Computed values

MoSSe, sheet, +2% biaxial strain in its plane by PBEsol => computed energy gap 1.33 eV
Sc3GaN4 [R-3m, #166] by PBEsol => me* 0.32 m₀
ZnO [P4/nmm, #129] by r2SCAN+rVV10 (remark: without LO-TO splitting) => ω_max(Γ) 592 cm^-1 [experiment: ZnO (P63mc): highest zone-centre phonon 551.7 cm⁻¹ (single crystal, 10 K, inelastic neutron scattering)]
Ga2AlN3 [Cc, #9], -3% biaxial strain in the (001) plane by vdW-DF-cx => me* 0.22 m₀
CoClBr, 2D form by PBE (remark: doubtful) => E_vac − E_VBM 5.68 eV
Ni [Fm-3m] by PBE => bulk modulus K 197 GPa [experiment: bulk modulus 186 GPa]
Ti3C2Ge [P63/mmc, #194], -0.75% biaxial strain in the (0001) plane by MACE-MPA-0 (machine-learned potential) => lowest Γ-point phonon frequency excluding acoustic modes (imaginary reported as negative) 78.90 cm^-1
YSc3AlN5 [Cm, #8], +0.5% biaxial strain in the (010) plane by PBEsol => strain perpendicular to the (010) plane -0.319 %
SrAl2SnO6 [I-42m, #121], at 6 GPa by PBE+D3 => me* 0.35 m₀
1T-WSe2 [P-3m1, #164] by rev-vdW-DF2 => average DOS within approximately ±0.2 eV of the Fermi level 0.364 states/eV per atom, average electron speed at the Fermi level 4.076 10⁵ m/s, Hill shear modulus 29.30 GPa, aggregate Young's modulus Y (VRH) 73.20 GPa, total energy per atom referenced to the 2H (trigonal prismatic) polymorph 252.1 meV atom⁻¹, Poisson's ratio (Voigt–Reuss–Hill average) 0.249 [experiment: WSe2 (P63/mmc): Young's modulus 258.6 GPa (monolayer)]
BeCl2 [Fm-3m] by rev-vdW-DF2 => computed energy gap 1.91 eV
PbGe2SnTe5 [P3m1, #156], +3% biaxial strain in the (0001) plane, other dimensions held by rev-vdW-DF2 => mean nearest-neighbor separation 3.005 angstrom, minimum distance from Pb to its nearest neighbors 3.065 angstrom, distance from lead to the furthest atom in its first coordination sphere 3.065 angstrom
SnGe3O8 [Cmmm, #65] by PBE => lowest Γ-point phonon frequency excluding acoustic modes (imaginary reported as negative) 133.1 cm^-1
YIn3N4 [Pmmm, #47] by PBE (remark: doubtful) => average DOS within approximately ±0.2 eV of the Fermi level 0.010 states/eV per atom
NbSeS, 2D form by PBE => average DOS within approximately ±0.2 eV of the Fermi level 0.935 states/eV per atom, in-plane ⟨Y2D⟩ 84.37 N/m
2H-GaAs, -0.75% uniaxial strain along [0001] by PBEsol => average volume per atom 22.9 Å^3/atom [experiment: unstrained GaAs (F-43m): volume 22.59 Å³/atom (diffraction)]
K3Cl2Br [P-3m1, #164], -1% biaxial strain in the (0001) plane by SCAN => me* 0.39 m₀
Ta4C3 [R3m, #160] by PBE => average DOS within approximately ±0.2 eV of the Fermi level 0.234 states/eV per atom
CdScGaC2 [P-4m2] by SevenNet-0 (machine-learned potential) => average volume per atom 15.1 Å^3/atom
Al2SeS, 2D form by r²SCAN => me* 0.53 m₀
rutile SnO2 [P42/mnm], +1% uniaxial strain along [100] by rigid-ion Morse (force field) => energy relative to the unstrained structure 0.667 meV atom⁻¹, applied uniaxial stress (σ > 0 for tension) 1.798 GPa
LaScAl2O6 [P-3m1, #164] by PBE => ΔEf -3.11 eV per atom
Cr2IBr5, sheet by HSEsol (remark: doubtful) => E_vac − E_VBM 7.26 eV
HgMg2SeTe2 [P3m1, #156] by PBEsol => computed energy gap 0.38 eV